Computed values

With r2SCAN, we obtain for tetragonal KCu2ZnH5 [I4/mcm] a theoretical direct band gap of 1.31 eV.

Calculations on rhombohedral Pb2LuSbO6 [R-3] with r2SCAN yield an E_f of -2.1 eV per atom.

Calculations on triclinic CdFe2CrO6 [P1] with r2SCAN+U yield a largest atom-resolved magnetic moment of 3.90 μ_B, a spontaneous magnetization of 0.22 T and a magnetic energy difference ΔE = E_other − E_FM (lowest-energy other order) of -142 meV per magnetic atom.

With r2SCAN+D4, we obtain for monoclinic gallium(III) chloride [C2/m] a lattice energy (E_latt) of 78.1 kJ mol⁻¹.

With r2SCAN, we obtain for Ru2MnSn [Fm-3m] a ρ_calc of 10.44 g/cm^3, an energy relative to competing phases of -96 meV per atom, a cohesive energy per atom of 4.99 eV per atom and a DOS at the Fermi level of 0.61 per eV per atom.

With HSE06, we obtain for orthorhombic CsLa2CuS4 [Cmcm] a theoretical direct band gap of 2.00 eV.

Calculations on CsAgAu2S2 [Cmcm] with r2SCAN+rVV10 yield a net magnetic moment μ of 0.0 Bohr magnetons per atom.

With r2SCAN, we obtain for tetragonal VClF2 [P42/mnm] a largest atom-resolved magnetic moment of 1.52 μ_B, a spontaneous magnetization of 0.39 T and a magnetic energy difference ΔE = E_other − E_FM (lowest-energy other order) of 30 meV per magnetic atom.

With PBE, we obtain for tetragonal LiTa2Os5B2 [P4/mbm] a net magnetic moment μ of 0.0 Bohr magnetons per atom.

Calculations on hexagonal SrAuSn [P63/mmc] with r2SCAN yield a volume per atom of 28 A^3/atom. As measured, SrAuSn (Pnma) has a volume of 25.91 Å³/atom (diffraction).

Calculations on orthorhombic Lu3MnC4 [Immm] with r2SCAN yield a volume per atom of 13 A^3/atom.

Calculations on HfSnO3 [Pnma] with r2SCAN yield a net magnetic moment μ of 0.0 Bohr magnetons per atom.

Calculations on NiSi [Pmmn] with r2SCAN+rVV10 yield a volume per atom of 11 A^3/atom. In experiments on NiSi (Pnma), the volume is 12.09 Å³/atom (diffraction).

With PBE, we obtain for rhombohedral Fe4Pt [R-3m] a net magnetic moment μ of 2.3 Bohr magnetons per atom.

With PBE, we obtain for tetragonal BaPtGe [I41md] a volume per atom of 26 A^3/atom. As measured, BaPtGe (P213) has a volume of 25.59 Å³/atom (diffraction).

Calculations on hexagonal thorium oxydifluoride [P63/mmc] with HSE06 yield a theoretical direct band gap of 7.16 eV.

With r2SCAN, we obtain for GdReOs [Cmcm] a volume per atom of 18 A^3/atom.

With HSE06, we obtain for tetragonal RbClF2 [P4/mmm] a theoretical bandgap of 4.5 eV.

Calculations on tetragonal La2Au2In [P4/mbm] with PBE yield a volume per atom of 27 A^3/atom.

Calculations on tetragonal GdU2SbO4 [P4/mmm] with r2SCAN yield an E_f of -3.1 eV per atom.

With r2SCAN, we obtain for cubic cobalt hexafluorozirconate [Fm-3m] a volume per atom of 16 A^3/atom. In experiments on CoZrF6 (Fm-3m), the volume is 15.93 Å³/atom (diffraction).

Calculations on orthorhombic LaBiO2Te [Cmcm] with DD-RSH-CAM with spin-orbit coupling yield a theoretical bandgap of 1.5 eV.

With r2SCAN, we obtain for La4Y7Mg7Cu2 [P4mm] (no spin) an E_f of -0.1 eV per atom.

Calculations on FrFeMo2O8 [P-3] with r2SCAN+U yield a largest atom-resolved magnetic moment of 4.05 μ_B, a spontaneous magnetization of 0.00 T and a magnetic energy difference ΔE = E_other − E_FM (lowest-energy other order) of -2 meV per magnetic atom.